DFT results

ordered Al0.25In0.75P (P-43m) by HSE06 → calculated band gap 1.8 eV; vs expt.: Al0.25In0.75P (alloy, P63mc): band gap = 2.05 eV (nanostructure, 300 K, cathodoluminescence)
BaCoMnGe2 (Fdd2) by r2SCAN (remark: doubtful: it includes the strain energy of another functional's geometry) → ΔEf -0.3 eV per atom
cubic SrF2 (1 1 0), t_film = 16.3 Å by r2SCAN → ionisation energy 6.8 eV; vs expt.: SrF2 (Fm-3m): ionisation energy = 10.96 eV (printed as work function, Fermi energy plus half the gap)
VAuZn2 (1 1 0) (P4/mmm), t_film = 7.7 Å by PBEsol → work function φ 4.6 eV
RbHg4As3 (P4/mmm) by PBE → mean atomic volume 28 Å3/atom
GeSi2N4 (Pm), neutral germanium vacancy defect (site 2 of 2), vs. pure elements, 28 atoms/cell by PBE → formation energy E_f 8.7 eV
C (R-3m), sheet, 2 layers by LDA (remark: doubtful) → work function φ 4.6 eV; vs expt.: C (monolayer graphene, P63/mmc): work function = 4.62 eV (monolayer, photoemission low kinetic energy cutoff)
ordered Zr0.5Ti0.5O2 (I41/a) by SevenNet-0 (machine-learned potential) (remark: doubtful: the cell and its end members may not have kept one structure) → formation energy referenced to the P42/nmc phases of ZrO2 and TiO2 -61.91 meV atom⁻¹
ZrO2 (1 0 0) (Pca21), t_film = 7.9 Å by PBE → E_vac − E_CBM 3.9 eV; vs expt.: ZrO2 (phase not stated): electron affinity = 2.4 eV
LuCu5 (I-4m2), neutral lutetium-on-copper antisite (6-fold site), -2% biaxial strain in the (001) plane, 24-atom supercell by PBEsol → density of states within about 0.4 eV of the Fermi energy 0.395 states/eV per atom
W4Ni3 (Fmm2), manganese dopant on a tungsten site (site 4 of 4), 25% Mn-doped by vdW-DF-cx → density of states within about 0.4 eV of the Fermi energy 0.933 states/eV per atom, spin polarization near EF -5.16 %, net spin magnetisation per cell 2.534 Bohr magnetons, maximum local spin moment 2.364 Bohr magnetons
keatite (SiO2), (0 0 1) surface plane, t_film = 4.6 Å by PBE0@PBE → E_vac − E_CBM 3.9 eV; vs expt.: SiO2 (amorphous): electron affinity = 0.9 eV (300 K, approximate)
Ba2LaTaO6 (0 1 0) (C2/m), t_film = 9.1 Å by PBE → calculated band gap 2.3 eV
HfNbCrN3 (P3m1) by PBE → C33 296.9 GPa, C44 67.30 GPa, ν_VRH 0.313, polycrystalline P-wave velocity 6.130 km s⁻¹, polycrystalline transverse sound velocity 3.201 km s⁻¹, Debye temperature from elastic constants 485.2 K
β-GaTe by PBEsol+D3 → ΔEf -0.3 eV per atom; vs expt.: GaTe (C2/m): formation enthalpy = -78 kJ/mol (298 K, calorimetry)
NbWMo2Te8 (P-6m2) by PBE → calculated band gap 0.0 eV
ordered Ge0.5Si2.5N4 (Pm), indium dopant on a silicon site (site 5 of 5), 1 out of 15 by PBE (remark: doubtful: the moment doesn't fit the electron count, so bands are partly filled on this k-mesh) → net spin magnetisation per cell 0.561 Bohr magnetons, maximum local spin moment 0.084 Bohr magnetons
Al3PAs2 (C222), neutral arsenic vacancy defect (site 2 of 3), 24-site supercell by HSE06 → calculated largest energy gap near the Fermi level 0.539 eV, calculated highest occupied to lowest unoccupied eigenvalue gap 0.000 eV
LiH2N (C2), carbon dopant on a nitrogen site, 1 out of 8 by BLYP → net spin magnetisation per cell 1 Bohr magnetons, maximum local spin moment 0.670 Bohr magnetons
Sn2GeSeTe2 (P3m1) by HSE06@PBE → calculated band gap 0.5 eV
Ti (0001) (P6/mmm), t_film = 14.9 Å by PBEsol → density of states within about 0.2 eV of the Fermi energy 0.992 states/eV per atom
YCl3 (C2/m) by r²SCAN+D3(BJ) (remark: doubtful) → electron band mass 1.22 m_0
ordered In0.2Al0.8P0.6As0.4 (Cm) by PBE+D3(BJ) → calculated band gap 1.3 eV
AgCuNiSn, film, in (110) orientation,, ~9 Å thick by PBE → work function φ 4.3 eV
α-TiBr3 by LDA → calculated largest energy gap near the Fermi level 1.518 eV, calculated highest occupied to lowest unoccupied eigenvalue gap 0.000 eV
ordered W0.25Mo0.75 (P2/m) by PBEsol → mean atomic volume 15 Å3/atom
Ge5SiN8 (I-4), neutral N vacancy (next to 3 Ge), 28-atom cell, from the pure elements by PBEsol → formation energy E_f 2.6 eV
WMoReS6 (Cm) by rev-vdW-DF2 → ΔEf -0.8 eV per atom
ZrTa2C3 (P2/m), neutral tantalum vacancy defect (site 3 of 3), 24-site supercell by PBEsol → density of states within about 0.4 eV of the Fermi energy 0.253 states/eV per atom
R8 Si (11-20) (R-3), d_slab = 11.8 Å, hydrogen termination by AM05 → ionisation energy 4.4 eV
wurtzite SiC (10-10), d_slab = 5.4 Å, hydrogen termination by r²SCAN+rVV10 → calculated band gap 3.8 eV; vs expt.: bulk SiC (2H, P63mc): band gap = 3.2 eV
ordered PbS0.5Se0.5 (11-20) (R-3m), t_film = 8.6 Å by PBE → average nearest-neighbor distance 2.789 Å, film thickness t from the outermost nuclear positions 6.485 Å, minimum atomic pair distance r_min 2.750 Å